Computed values

r2SCAN, harmonic predicts that alpha-lithium aluminate has a frequency of the lowest-lying optic mode at the Brillouin-zone centre (r²SCAN, imaginary taken as negative) of 258 1/cm, a highest q = 0 phonon frequency from the analytic part of the r2SCAN dynamical matrix of 733 1/cm, a r2SCAN frequency of the softest cell-doubling mode (imaginary shown as negative) of 110 1/cm, a r2SCAN imaginary soft-mode frequency (most negative value, 0 if none) of 0 1/cm, an upper limit of the r2SCAN phonon spectrum of 856 1/cm and a first moment of the normalized r2SCAN phonon density of states of 459 1/cm.

r2SCAN, harmonic predicts that Rh2Sc3Si3 [Cmcm] has a frequency of the lowest-lying optic mode at the Brillouin-zone centre (r²SCAN, imaginary taken as negative) of 73 1/cm, a highest q = 0 phonon frequency from the analytic part of the r2SCAN dynamical matrix of 410 1/cm, a r2SCAN frequency of the softest cell-doubling mode (imaginary shown as negative) of 47 1/cm, a r2SCAN imaginary soft-mode frequency (most negative value, 0 if none) of 0 1/cm, an upper limit of the r2SCAN phonon spectrum of 410 1/cm and a first moment of the normalized r2SCAN phonon density of states of 229 1/cm.

r2SCAN, harmonic predicts that BaZn2O3 [Cmc21] has a frequency of the lowest-lying optic mode at the Brillouin-zone centre (r²SCAN, imaginary taken as negative) of 63 1/cm, a highest q = 0 phonon frequency from the analytic part of the r2SCAN dynamical matrix of 580 1/cm, a r2SCAN frequency of the softest cell-doubling mode (imaginary shown as negative) of -16 1/cm, a r2SCAN imaginary soft-mode frequency (most negative value, 0 if none) of -16 1/cm and an upper limit of the r2SCAN phonon spectrum of 588 1/cm.

r2SCAN+rVV10, harmonic gives SnBa2S4 [P21/c] a frequency of the lowest-lying optic mode at the Brillouin-zone centre (r²SCAN, imaginary taken as negative) of 32 1/cm, a highest q = 0 phonon frequency from the analytic part of the r2SCAN dynamical matrix of 382 1/cm, a r2SCAN frequency of the softest cell-doubling mode (imaginary shown as negative) of 19 1/cm, a r2SCAN imaginary soft-mode frequency (most negative value, 0 if none) of 0 1/cm, an upper limit of the r2SCAN phonon spectrum of 386 1/cm and a first moment of the normalized r2SCAN phonon density of states of 164 1/cm.

r2SCAN, harmonic gives La4Al3O10 [I4/mmm] a frequency of the lowest-lying optic mode at the Brillouin-zone centre (r²SCAN, imaginary taken as negative) of 81 1/cm, a highest q = 0 phonon frequency from the analytic part of the r2SCAN dynamical matrix of 669 1/cm, a r2SCAN frequency of the softest cell-doubling mode (imaginary shown as negative) of -151 1/cm, a r2SCAN imaginary soft-mode frequency (most negative value, 0 if none) of -151 1/cm and an upper limit of the r2SCAN phonon spectrum of 781 1/cm.

r2SCAN, harmonic gives YAl2Si2 [P-3m1] a frequency of the lowest-lying optic mode at the Brillouin-zone centre (r²SCAN, imaginary taken as negative) of 153 1/cm, a highest q = 0 phonon frequency from the analytic part of the r2SCAN dynamical matrix of 385 1/cm, a r2SCAN frequency of the softest cell-doubling mode (imaginary shown as negative) of 80 1/cm, a r2SCAN imaginary soft-mode frequency (most negative value, 0 if none) of 0 1/cm, an upper limit of the r2SCAN phonon spectrum of 393 1/cm and a first moment of the normalized r2SCAN phonon density of states of 244 1/cm.

r2SCAN, harmonic predicts that LiBC [P63/mmc] has a frequency of the lowest-lying optic mode at the Brillouin-zone centre (r²SCAN, imaginary taken as negative) of 178 1/cm, a highest q = 0 phonon frequency from the analytic part of the r2SCAN dynamical matrix of 1183 1/cm, a r2SCAN frequency of the softest cell-doubling mode (imaginary shown as negative) of 116 1/cm, a r2SCAN imaginary soft-mode frequency (most negative value, 0 if none) of 0 1/cm, an upper limit of the r2SCAN phonon spectrum of 1277 1/cm and a first moment of the normalized r2SCAN phonon density of states of 637 1/cm. Experimentally, it has a highest zone-centre phonon of 1174 cm⁻¹ (hexagonal layered, powder, 300 K, infrared reflectivity with oscillator fit).

r2SCAN+rVV10, harmonic gives TeBr [C2/m] a frequency of the lowest-lying optic mode at the Brillouin-zone centre (r²SCAN, imaginary taken as negative) of 36 1/cm, a highest q = 0 phonon frequency from the analytic part of the r2SCAN dynamical matrix of 205 1/cm, a r2SCAN frequency of the softest cell-doubling mode (imaginary shown as negative) of 14 1/cm, a r2SCAN imaginary soft-mode frequency (most negative value, 0 if none) of 0 1/cm, an upper limit of the r2SCAN phonon spectrum of 226 1/cm and a first moment of the normalized r2SCAN phonon density of states of 97 1/cm.

r2SCAN, harmonic predicts that Zr3S4 [Cmmm] has a frequency of the lowest-lying optic mode at the Brillouin-zone centre (r²SCAN, imaginary taken as negative) of -123 1/cm, a highest q = 0 phonon frequency from the analytic part of the r2SCAN dynamical matrix of 376 1/cm, a r2SCAN frequency of the softest cell-doubling mode (imaginary shown as negative) of -100 1/cm, a r2SCAN imaginary soft-mode frequency (most negative value, 0 if none) of -123 1/cm and an upper limit of the r2SCAN phonon spectrum of 376 1/cm.

r2SCAN+rVV10, harmonic gives SrBa2SeO6 [Fm-3m] a frequency of the lowest-lying optic mode at the Brillouin-zone centre (r²SCAN, imaginary taken as negative) of 70 1/cm, a highest q = 0 phonon frequency from the analytic part of the r2SCAN dynamical matrix of 735 1/cm, a r2SCAN frequency of the softest cell-doubling mode (imaginary shown as negative) of 79 1/cm, a r2SCAN imaginary soft-mode frequency (most negative value, 0 if none) of 0 1/cm, an upper limit of the r2SCAN phonon spectrum of 735 1/cm and a first moment of the normalized r2SCAN phonon density of states of 318 1/cm.

r2SCAN, harmonic gives L12 Ni3Ge [Pm-3m] a frequency of the lowest-lying optic mode at the Brillouin-zone centre (r²SCAN, imaginary taken as negative) of 170 1/cm, a highest q = 0 phonon frequency from the analytic part of the r2SCAN dynamical matrix of 297 1/cm, a r2SCAN frequency of the softest cell-doubling mode (imaginary shown as negative) of 92 1/cm, a r2SCAN imaginary soft-mode frequency (most negative value, 0 if none) of 0 1/cm, an upper limit of the r2SCAN phonon spectrum of 311 1/cm and a first moment of the normalized r2SCAN phonon density of states of 194 1/cm.

r2SCAN, harmonic predicts that Co3Mn2Si [P-3m1] has a frequency of the lowest-lying optic mode at the Brillouin-zone centre (r²SCAN, imaginary taken as negative) of 217 1/cm, a highest q = 0 phonon frequency from the analytic part of the r2SCAN dynamical matrix of 317 1/cm, a r2SCAN frequency of the softest cell-doubling mode (imaginary shown as negative) of 113 1/cm, a r2SCAN imaginary soft-mode frequency (most negative value, 0 if none) of 0 1/cm, an upper limit of the r2SCAN phonon spectrum of 362 1/cm and a first moment of the normalized r2SCAN phonon density of states of 254 1/cm.

r2SCAN, harmonic gives tribarium silicate [I4/mcm] a frequency of the lowest-lying optic mode at the Brillouin-zone centre (r²SCAN, imaginary taken as negative) of 43 1/cm, a highest q = 0 phonon frequency from the analytic part of the r2SCAN dynamical matrix of 899 1/cm, a r2SCAN frequency of the softest cell-doubling mode (imaginary shown as negative) of 38 1/cm, a r2SCAN imaginary soft-mode frequency (most negative value, 0 if none) of 0 1/cm, an upper limit of the r2SCAN phonon spectrum of 955 1/cm and a first moment of the normalized r2SCAN phonon density of states of 307 1/cm.

r2SCAN, harmonic predicts that silicon dicarbodiimide [Pn-3m] has a frequency of the lowest-lying optic mode at the Brillouin-zone centre (r²SCAN, imaginary taken as negative) of -65 1/cm, a highest q = 0 phonon frequency from the analytic part of the r2SCAN dynamical matrix of 2460 1/cm, a r2SCAN frequency of the softest cell-doubling mode (imaginary shown as negative) of -60 1/cm, a r2SCAN imaginary soft-mode frequency (most negative value, 0 if none) of -65 1/cm and an upper limit of the r2SCAN phonon spectrum of 2478 1/cm.

r2SCAN, harmonic predicts that SnFe3Ge2 [P6/mmm] has a frequency of the lowest-lying optic mode at the Brillouin-zone centre (r²SCAN, imaginary taken as negative) of 85 1/cm, a highest q = 0 phonon frequency from the analytic part of the r2SCAN dynamical matrix of 291 1/cm, a r2SCAN frequency of the softest cell-doubling mode (imaginary shown as negative) of 50 1/cm, a r2SCAN imaginary soft-mode frequency (most negative value, 0 if none) of 0 1/cm, an upper limit of the r2SCAN phonon spectrum of 291 1/cm and a first moment of the normalized r2SCAN phonon density of states of 177 1/cm.

r2SCAN, harmonic gives BaHfB2O6 [R-3c] a frequency of the lowest-lying optic mode at the Brillouin-zone centre (r²SCAN, imaginary taken as negative) of 49 1/cm, a highest q = 0 phonon frequency from the analytic part of the r2SCAN dynamical matrix of 1263 1/cm, a r2SCAN frequency of the softest cell-doubling mode (imaginary shown as negative) of 27 1/cm, a r2SCAN imaginary soft-mode frequency (most negative value, 0 if none) of 0 1/cm, an upper limit of the r2SCAN phonon spectrum of 1407 1/cm and a first moment of the normalized r2SCAN phonon density of states of 497 1/cm.